SevenNet-0 (machine-learned potential) run on MgSiN2 (R3m) finished: frequency of the lowest Γ-point optical mode (negative values denote imaginary frequencies) = 203.6 cm^-1
DFT-PBE run on Li2TaNbO6 (R-3), shear strain of +1.5% between the [11-20] and [1-100] directions finished: mean NN distance = 1.996 Å, shortest Li–neighbor distance in the first coordination shell = 2.004 Å, largest Li–ligand distance in the first coordination shell = 2.020 Å
DFT-PBE run on ZrNbSiGe (Pmm2) finished: enthalpy of formation = -0.42 eV per atom
DFT (LDA) run on cubic MoC finished: average volume per atom = 10.1 Å3/atom
DFT-PBEsol run on Pd2AgAu (Fm-3m) (remark: doubtful) finished: near-Fermi-level density of states (DOS, window half-width ≈ 0.2 eV) = 0.555 states/eV per atom, mean carrier speed at the Fermi energy = 3.524 10⁵ m/s
DFT-PBEsol run on CdZnTeSe (R3m), shear strain of +3.6% between the [1-100] and [0001] directions finished: electron effective mass m* = 0.07 mₑ
rev-vdW-DF2 run on Ge2Bi2Te5 (R3m), under biaxial strain of +2.25% in the (0001) plane, other dimensions fixed finished: mean NN distance = 3.008 Å, shortest Ge–neighbor distance in the first coordination shell = 2.870 Å, largest Ge–ligand distance in the first coordination shell = 2.878 Å
r²SCAN+rVV10 run on ScGe2SbS5 (P3m1) finished: direction-averaged hole mass mh (harmonic mean) = 1.176 mₑ
PBE0 run on Sn2GeSeTe2 (P-3m1) finished: theoretical E_gap = 0.89 eV
hybrid DFT (HSE06) run on zinc-blende BeSe (F-43m) finished: theoretical min. direct gap = 5.526 eV [observed: smallest direct gap 5.5 eV (zincblende, direct gap at zone centre)]
SevenNet-l3i5 (machine-learned potential) run on Zn2SSe (P-4m2), uniaxial [100] strain of -1.5%, laterally clamped (remark: without LO-TO splitting) finished: highest optical phonon frequency at Γ = 273 cm^-1
hybrid DFT (HSE06) run on BaFe2TiO6 (R3), using the BaFe2HfO6 cell parameters finished: theoretical E_gap = 3.14 eV
SCAN run on ScAl3N4 (Cm) finished: electron effective mass m* = 0.32 mₑ
WC run on wurtzite SiGe finished: theoretical E_gap = 0.42 eV [observed: Si0.5Ge0.5 (alloy, amorphous): optical gap 1.45 eV (film, hydrogenated a-Si,Ge:H, about 50 at.% Ge, glow discharge, Tauc plot)]
DFT-PBEsol run on ilmenite TiFeO3, ε_[0001] = +1%, uniaxial finished: a-axis lattice constant = 5.011 Å, c lattice constant = 14.01 Å, volumetric mass density = 4.963 g/cc, mean NN distance = 1.922 Å, shortest O–neighbor distance in the first coordination shell = 1.895 Å, largest O–ligand distance in the first coordination shell = 2.126 Å [observed: unstrained TiFeO3 (ilmenite, R-3): a = 5.088, c = 14.18 Å (298 K, neutron diffraction), density 4.79 g/cm³ (298 K, X-ray density)]
DFT-PBE run on LaYAl2O6 (I-42m), -3% biaxial strain in the (001) plane (remark: doubtful) finished: direction-averaged hole mass mh (harmonic mean) = 1.624 mₑ
AM05 run on RuRhAl (Pmmm) finished: net magnetic moment μ = 0.15 μB per atom
GW (G₀W₀@PBE) run on ScAlO3 (R3c) finished: theoretical E_gap = 7.32 eV
PBE0@PBE run on zinc-blende BAs, shear strain of +2.25% between the [001] and [110] directions finished: theoretical min. direct gap = 4.431 eV [observed: unstrained BAs (zinc blende, F-43m): smallest direct gap 4.12 eV (300 K, spectroscopic ellipsometry)]
PET-OMat-S (machine-learned potential) run on Hf2Zr3MoN6 (Cm), -1.5% biaxial strain parallel to (100) finished: average volume per atom = 11.4 Å3/atom
DFT-PBEsol run on Ta2Mo (Fmmm) finished: average volume per atom = 16.8 Å3/atom
hybrid DFT (HSE06) run on Ge2V2Te5 (P-3m1), using the Ge2Sb2Te5 cell parameters finished: theoretical E_gap = 0.00 eV
DFT-PBE run on rutile FeF2 (P4_2/mnm) (remark: without LO-TO splitting) finished: highest optical phonon frequency at Γ = 460 cm^-1 [observed: highest zone-centre phonon 496 cm⁻¹ (polarized Raman scattering at room temperature)]
TPSS run on Ga5PAs4 (R3m), +1% biaxial strain in the (0001) plane finished: electron effective mass m* = 0.05 mₑ